{"formula": "Ca3SeTe2", "sg": "Immm", "xc": "PBEsol", "K0 [GPa]": 44}
{"formula": "Ir4P4Te3S", "sg": "R3", "xc": "PBEsol", "K0 [GPa]": 180}
{"formula": "intermetallic FeMoAl", "sg": "P-3m1", "xc": "MACE-MPA-0 (machine-learned potential)", "remark": "not the ground state", "K0 [GPa]": 187}
{"formula": "intermetallic Ti6InPb", "sg": "Pm-3", "xc": "PET-OMAD-S (machine-learned potential)", "K0 [GPa]": 107}
{"formula": "Hf2PdCu3", "sg": "P4mm", "xc": "PBEsol", "K0 [GPa]": 159}
{"formula": "intermetallic HfCu4Zn", "sg": "F-43m", "xc": "PBEsol", "K0 [GPa]": 157}
{"formula": "Ba3Sc4O9", "sg": "R-3m", "xc": "PBEsol", "K0 [GPa]": 130}
{"formula": "intermetallic NiIr5", "sg": "P-6m2", "xc": "PET-OMat-S (machine-learned potential)", "K0 [GPa]": 310}
{"formula": "intermetallic Mg4LaCd", "sg": "P4/mmm", "xc": "PBEsol", "K0 [GPa]": 40}
{"formula": "CoNiW2As4 (cobalt nickel tungsten arsenide)", "sg": "P-3m1", "xc": "SevenNet-l3i5 (machine-learned potential)", "K0 [GPa]": 151}
{"formula": "AuSnSb (gold tin antimonide)", "sg": "P2_13", "xc": "PET-OMat-S (machine-learned potential)", "K0 [GPa]": 72}
{"formula": "intermetallic InAl2Bi3", "sg": "Imm2", "xc": "PBEsol", "K0 [GPa]": 40}
{"formula": "intermetallic Ir7Zn", "sg": "Fm-3m", "xc": "PBEsol", "K0 [GPa]": 348}
{"formula": "intermetallic YZn2Al3", "sg": "P6/mmm", "xc": "PBEsol", "K0 [GPa]": 84}
{"formula": "intermetallic Ta5Mo", "sg": "Cmmm", "xc": "HSE06", "K0 [GPa]": 213}
{"formula": "intermetallic SrMg3Cu2", "sg": "P6/mmm", "xc": "PBEsol", "K0 [GPa]": 45}
{"formula": "strontium carbonate", "sg": "R3m", "xc": "PBEsol", "K0 [GPa]": 56, "lab value": "SrCO3 (Pnma): bulk modulus = 64 GPa (Brillouin scattering)"}
{"formula": "In3Ga2P5 (indium gallium phosphide)", "sg": "Imm2", "xc": "PET-MAD-S 1.6 (machine-learned potential)", "K0 [GPa]": 70}
{"formula": "Na2YScS4 (sodium yttrium scandium sulfide)", "sg": "P-3m1", "xc": "PET-OMat-S (machine-learned potential)", "K0 [GPa]": 48}
{"formula": "GaAl3As3Bi", "sg": "Pmm2", "xc": "PET-MAD-S 1.6 (machine-learned potential)", "K0 [GPa]": 61}
{"formula": "Hf2Ti4C3N", "sg": "C2", "xc": "PBEsol", "K0 [GPa]": 193}
{"formula": "intermetallic YAu5", "sg": "P6/mmm", "xc": "PBEsol", "K0 [GPa]": 141}
{"formula": "CaMg2NSb", "sg": "P4/mmm", "xc": "PET-OMat-S+D3(BJ) (machine-learned potential)", "K0 [GPa]": 76}
{"formula": "ZnTl2SnAs4 (zinc thallium tin arsenide)", "sg": "I-42m", "xc": "PBEsol", "K0 [GPa]": 53}
{"formula": "HfTi4Mn", "sg": "C2/m", "xc": "HSE06", "K0 [GPa]": 135}
{"formula": "SrNiCuSi (strontium nickel copper silicide)", "sg": "R3m", "xc": "PBEsol", "K0 [GPa]": 78}
{"formula": "RbAgAsCl6", "sg": "C2", "xc": "SevenNet-l3i5 (machine-learned potential)", "K0 [GPa]": 12}
{"formula": "CoGe2Al6", "sg": "P-62m", "xc": "PBEsol", "K0 [GPa]": 96}
{"formula": "intermetallic Mg3TiRh4", "sg": "P4/mmm", "xc": "PET-OMat-S (machine-learned potential)", "K0 [GPa]": 133}
{"formula": "Ti4CuInC2 (titanium copper indium carbide)", "sg": "P-6m2", "xc": "PET-OMAD-S (machine-learned potential)", "remark": "doubtful: the cell is unstable against strain in DFT", "K0 [GPa]": 135}
{"formula": "RbCO3", "sg": "R-3c", "xc": "SevenNet-l3i5 (machine-learned potential)", "K0 [GPa]": 18}
{"formula": "PbSi3CGe3", "sg": "Amm2", "xc": "HISS", "K0 [GPa]": 82}